DFT results

AgCSeO3F3 in R-3 was studied in HSE06, where its calculated lowest direct bandgap equals 3.80 eV and its calculated Eg (with SOC) equals 3.38 eV.
Within HSE06, SrFeTeO6 in C2 is found to have a calculated lowest direct bandgap of 2.21 eV and a calculated Eg (with SOC) of 2.05 eV.
K2ThF6 in P-62m was studied in HSE06, where its calculated lowest direct bandgap equals 9.05 eV and its calculated Eg (with SOC) equals 8.86 eV.
Ag2In2SeS3 in C2 was studied in HSE06, where its calculated lowest direct bandgap equals 1.35 eV and its calculated Eg (with SOC) equals 1.34 eV.
Cs2Sr3Cl8 in C2/m was studied in HSE06, where its calculated lowest direct bandgap equals 6.64 eV.
When BaS2 (C2/c) is measured, the band gap is 2.72 eV (nanostructure, diffuse reflectance). barium disulfide (BaS2) in C2/c was studied in HSE06, where its calculated lowest direct bandgap equals 2.73 eV and its calculated Eg (with SOC) equals 2.70 eV.
Within HSE06, Bi3Al5O12 in Ia-3d is found to have a calculated lowest direct bandgap of 4.62 eV, a calculated Eg (with SOC) of 3.82 eV, a density of 6.89 g/cm^3 and an E_hull (compound itself excluded from the hull) of 70 meV/atom.
Within HSE06, Pr3ErO6 in Ia-3 (remark: 4f levels left out) is found to have a calculated lowest direct bandgap of 4.72 eV.
Experimentally, MgGeP2 (sphalerite, F-43m) has a band gap of 2.0 eV. chalcopyrite magnesium germanium diphosphide was studied in HSE06, where its calculated lowest direct bandgap equals 2.07 eV.
Within HSE06, NiGeTeO6 in P-31c is found to have a calculated lowest direct bandgap of 4.65 eV, a density of 6.19 g/cm^3 and an E_hull (compound itself excluded from the hull) of 13 meV/atom.
SrZrN2 in R-3m was studied in HSE06, where its calculated lowest direct bandgap equals 1.73 eV and its calculated Eg (with SOC) equals 1.15 eV.
Within HSE06, ZrGe2O6 in P42/mnm is found to have a calculated lowest direct bandgap of 4.45 eV and a calculated Eg (with SOC) of 4.45 eV.
NaAlTe2 in I-42d was studied in HSE06, where its calculated lowest direct bandgap equals 3.13 eV, its density equals 3.72 g/cm^3 and its E_hull (compound itself excluded from the hull) equals -10 meV/atom.
Within HSE06, NaInTe2 in R-3m is found to have a calculated lowest direct bandgap of 0.87 eV and a calculated Eg (with SOC) of 0.34 eV.
Within HSE06, NdGaTe2 in R-3m (remark: 4f levels left out) is found to have a calculated lowest direct bandgap of 1.47 eV and a calculated Eg (with SOC) of 0.34 eV.
Tl3Al13S21 in Cm was studied in HSE06, where its calculated lowest direct bandgap equals 4.14 eV, its calculated Eg (with SOC) equals 3.88 eV, its density equals 3.11 g/cm^3 and its E_hull (compound itself excluded from the hull) equals 0 meV/atom.
Within HSE06, Bi3TaO7 in C2221 is found to have a calculated lowest direct bandgap of 3.53 eV and a calculated Eg (with SOC) of 3.00 eV.
Within HSE06, CaAl2Se4 in Cccm is found to have a calculated lowest direct bandgap of 4.06 eV and a calculated Eg (with SOC) of 3.87 eV.
K2CaPbO4 in P2/m was studied in HSE06, where its calculated lowest direct bandgap equals 2.79 eV.
Within HSE06, Na7Al2Sb5 in P21/m is found to have a calculated lowest direct bandgap of 0.92 eV and a calculated Eg (with SOC) of 0.73 eV.
ordered Mg0.5Hg0.5Se in Pmn21 was studied in HSE06, where its calculated lowest direct bandgap equals 1.35 eV and its calculated Eg (with SOC) equals 1.29 eV.
Within HSE06, CaAl2P2 in P63/mmc is found to have a calculated lowest direct bandgap of 2.47 eV, a density of 2.43 g/cm^3 and an E_hull (compound itself excluded from the hull) of 17 meV/atom.
Within HSE06, CuAlTeS in Cc is found to have a calculated lowest direct bandgap of 2.49 eV and a calculated Eg (with SOC) of 2.43 eV.
MgAl2Se4 in R-3m was studied in HSE06, where its calculated lowest direct bandgap equals 2.00 eV and its calculated Eg (with SOC) equals 1.86 eV.